Simulation summary

Crystal & Space group & Case & Theory & Remark & Result & expt. \\
\hline
monoclinic Au3AgLi4O4 & C2/m & - & DFT (PBEsol) & - & directionally averaged hole effective mass (harmonic mean) 0.410 m_e; Hill-averaged shear modulus GH 22.61 GPa; polycrystalline Young's modulus (Hill) 61.73 GPa; Voigt-Reuss-Hill Poisson ratio ν_VRH 0.365; speed of sound (longitudinal, polycrystalline) 3.464 km/s & - \\
MoAs2 & Pa-3 & - & MS0 & doubtful: it includes the strain energy of another functional's geometry & formation enthalpy 0.32 eV per atom & - \\
Rb3YBr6 & R-3 & - & SevenNet-0 (machine-learned potential) & - & elastic tensor component C11 17.95 GPa; elastic tensor component C12 10.72 GPa; elastic tensor component C13 7.44 GPa; elastic tensor component C33 21.31 GPa; elastic tensor component C44 1.38 GPa & - \\
monoclinic Cu2LuYTe4 & P2/m & - & HSE06 hybrid DFT & - & volume 28.2 A^3/atom & - \\
KLuSe2 & P-3m1 & -1% biaxial strain in the (10-10) plane & RS-DDH & - & calculated Eg 3.27 eV & - \\
rhombohedral FeScB2O6 & R-3 & - & PET-OMat-S (machine-learned potential) & not the ground state & bulk modulus 167 GPa & - \\
tetragonal AlCuHf & P4/nmm & with the lattice vectors of HfCuSn & DFT (PBEsol) & - & calculated Eg 0.00 eV & - \\
4H-tin disulfide & - & - & rev-vdW-DF2 & - & volume 23.3 A^3/atom & - \\
Fr2NaTl3Cl6 & Amm2 & - & HLE17 & - & effective mass of electrons 0.68 m_e & - \\
chalcopyrite ZnGeSb2 & I-42d & - & HSE06 hybrid DFT & - & calculated lowest direct bandgap 0.489 eV; directionally averaged hole effective mass (harmonic mean) 0.071 m_e & - \\
monoclinic ZrRb2Cl2Br4 & C2/m & - & LAK & doubtful: it includes the strain energy of another functional's geometry & formation enthalpy -2.13 eV per atom & - \\
cubic Ir4YLa & F-43m & - & SevenNet-0 (machine-learned potential) & - & Hill-averaged shear modulus GH 33.74 GPa; polycrystalline Young's modulus (Hill) 95.24 GPa; elastic tensor component C11 208.5 GPa; elastic tensor component C12 164.6 GPa; elastic tensor component C44 44.98 GPa; Voigt-Reuss-Hill Poisson ratio ν_VRH 0.411 & - \\
B4 magnesium selenide & - & +2.25% strain along [1-100], no Poisson relaxation & DFT (PBEsol) & - & min. optical phonon freq. at Γ (imag. as negative) 55.91 cm^-1 & - \\
tetragonal Ga2CoRu & P4/mmm & with the lattice vectors of RuPtGa2 & PBEsol+SOC & - & magnetic moment 0.07 μB per atom & - \\
rhombohedral SnPb4STe4 & R-3m & - & B3PW91 & - & calculated lowest direct bandgap 1.096 eV & - \\
zinc-blende calcium telluride & - & at 1.5 GPa & HISS & - & calculated lowest direct bandgap 4.287 eV & - \\
orthorhombic ordered Cd0.25Zn0.75S & Amm2 & - & Stillinger-Weber (force field) & - & volume 21.1 A^3/atom & - \\
PbSbO2I & Cmcm & - & DFT (PBEsol) & doubtful & directionally averaged hole effective mass (harmonic mean) 0.876 m_e & - \\
orthorhombic TiSc2N3 & Immm & - & r2SCAN+rVV10 & - & volume 10.6 A^3/atom & - \\
monoclinic Al2In2Te3S3 & Cm & - & rVV10 & - & calculated Eg 0.23 eV & - \\
orthorhombic Ni3CoFe6 & Amm2 & - & EAM (force field) & - & volume 11.4 A^3/atom & - \\
tetragonal ordered Mg0.2Cd0.8Te & I-4m2 & - & HSE06 hybrid DFT & - & calculated lowest direct bandgap 1.818 eV & - \\
rhombohedral zinc telluride & R3m & - & DFT-LDA & - & volume 27.0 A^3/atom & ZnTe (F-43m): volume 28.22 Å³/atom (diffraction) \\
tetragonal AlAu2BSe4 & I-4 & - & DFT-LDA & - & formation enthalpy -0.18 eV per atom & - \\